formula  symmetry  system  experimental value  theory  remark  result
In2ZrCl6  C2/m  (001) surface, 5.7 Å film  -  HSE  -  theoretical minimum direct band gap 3.662 eV
BaH2TeO2F4  Pmn21  antimony on the tellurium site, 1 of 4 replaced  undoped BaH2TeO2F4 (Pmn21): optical gap = 5.9 eV  HSE  -  theoretical widest gap in the density of states around EF 2.871 eV; theoretical energy gap between occupied and unoccupied states 2.030 eV; M_tot per cell 1 Bohr magnetons; largest local magnetic moment (spin contribution) 0.198 Bohr magnetons
Li3UO4(1 0 0) surface  I4/mmm  8.9 Å slab  -  GGA-PBEsol  -  largest local magnetic moment (spin contribution) 0.894 Bohr magnetons
LiZnPO4  I-4  (100) surface, 7.1 Å film  -  HSE  -  ⟨dNN⟩ 1.632 Å; slab thickness between the outermost nuclei 6.541 Å; minimum distance between any two atoms 1.487 Å
MgPb2SnTe4  P2/m  neutral Li interstitial, 32-atom cell, from the pure elements  -  HSE  doubtful: it includes the strain energy of another functional's geometry  formation energy -0.21 eV
chalcopyrite cadmium silicon arsenide  I-42d  beryllium on the cadmium site, 1 of 8 replaced  -  HSE  -  a-axis lattice constant 5.831 Å; c-axis length 10.97 Å; mean distance between the dopant and its 4 nearest neighbours 2.392 Å; change in average atomic volume -2.655 %
Mn2Co3Si  Cmmm  -  -  HSE  -  theoretical bandgap energy 0.00 eV
KInH  R-3m  neutral indium vacancy, supercell size: 24 atoms  -  r²SCAN  doubtful: the moment doesn't fit the electron count, so bands are partly filled on this k-mesh  theoretical widest gap in the density of states around EF 0.216 eV; theoretical energy gap between occupied and unoccupied states 0.000 eV
Ti3Pd5  P4/mmm  cadmium on the palladium site (next to 5 Pd and 5 Ti), 10% Cd substitution  -  r²SCAN  -  mean density of states in a window of roughly ±0.4 eV centred on EF 0.718 states/eV per atom
HfTiPt2Se8  C2  neutral titanium antisite on the platinum site (site 1 of 2), vs. pure elements, 36 atoms/cell  -  r2SCAN+D3(BJ)-ATM+SOC  doubtful: it includes the strain energy of another functional's geometry  formation energy -2.66 eV
MgNiIn  Pnma  -  -  r2SCAN+rVV10  -  mean density of states in a window of roughly ±0.4 eV centred on EF 0.454 states/eV per atom
sederholmite (nickel selenide)  -  -  -  r²SCAN  -  mean density of states in a window of roughly ±0.4 eV centred on EF 0.667 states/eV per atom
Fe3CoPtNi3  Pmm2  -  -  GGA-PBEsol  -  atomic volume 11.4 Å³/atom
Ta3Mo(1 0 0) surface  I4/mmm  9.2 Å slab  -  HSE  -  workfunction 4.81 eV
Ca3Pd9B2Ge  P-3m1  sulfur on the boron site, 1 of 4 replaced  -  PBEsol+DMFT  -  long-time d-shell moment in the paramagnet (maximum over sites) 0.025 Bohr magnetons; largest instantaneous d-shell magnetic moment 0.671 Bohr magnetons
Cs2NaFeH6(11-20) surface  P-3m1  6.2 Å slab  -  HSEsol  -  largest local magnetic moment (spin contribution) 0.932 Bohr magnetons
CaYSe2  R-3m  Cl substituting for Se, 1 in 14  -  r2SCAN+D3(BJ)  -  mean density of states in a window of roughly ±0.4 eV centred on EF 0.363 states/eV per atom
Ni2AgSi  -  film with its surfaces parallel to the (110) planes, ca. 8 Å thick, in the ordered crystal's own setting, outermost Ag sites occupied by Au  -  HSE  -  workfunction 4.77 eV
YPtSn  P31m  lanthanum on the yttrium site, 1 of 9 replaced  -  HSE  -  mean density of states in a window of roughly ±0.4 eV centred on EF 0.258 states/eV per atom
BeZnTe2  I-42d  -  -  r²SCAN  -  atomic volume 25.4 Å³/atom
Sc5ZrRh6  Cmmm  -  -  GGA-PBEsol  -  formation energy per atom -0.96 eV atom⁻¹
TiNbAu  P4/nmm  -  -  BEEF-vdW  -  mean density of states in a window of roughly ±0.4 eV centred on EF 0.920 states/eV per atom
Sr2Pb(0 0 1) surface  Pnma  10.1 Å slab  -  r²SCAN  -  theoretical bandgap energy 0.20 eV
K2SCl4Br2(1 0 1) surface  I4/m  11.3 Å slab  -  HSE  -  theoretical bandgap energy 2.79 eV